Calculated properties

MACE-MPA-0 (machine-learned potential) predicts that Si4AsN3O2 in P1, triclinic (P1 configuration, 54% heteroatomic pairs) has a volume of 14 Å³ per atom.
r2SCAN predicts that infinite-layer LaNiO2 (uniaxial [001] strain of +2.4%) has a lattice constant a of 3.928 Å, a lattice constant c of 3.456 Å, a density of 7.149 g/cm³, a mean distance to the nearest neighbour of 2.127 Å, a shortest distance from O to its first shell of neighbours of 1.964 Å and a longest distance from O to its first shell of neighbours of 1.964 Å. In the lab, unstrained LaNiO2 (infinite-layer tetragonal, P4/mmm) shows a = 3.958, c = 3.363 Å (300 K, powder XRD).
PBEsol gives alpha-hexalithium uranate an energy of formation of -2.4 eV per atom.
HSE06 predicts that ZrGeSiN4 in Imma, orthorhombic ((001)-plane biaxial strain: -0.5%) has a calculated smallest direct gap of 1.643 eV.
r2SCAN predicts that Ga3BP4 in Amm2 (remark: doubtful) has a mean electron mass of 0.36 electron masses.
SevenNet-l3i5 (machine-learned potential) gives Mn2O3 in R-3 (-1% biaxial strain in the (0001) plane) (remark: doubtful) a lowest optical phonon at the zone centre (negative if imaginary) of 42.91 cm⁻¹.
r2SCAN predicts that Y4Ti3O12 in R-3 has a volume of 11 Å³ per atom.
AM05 predicts that Ti2TaV3C4 in P-3m1, trigonal (pressurized to 8 GPa) has a net moment of 0.2 μB per atom.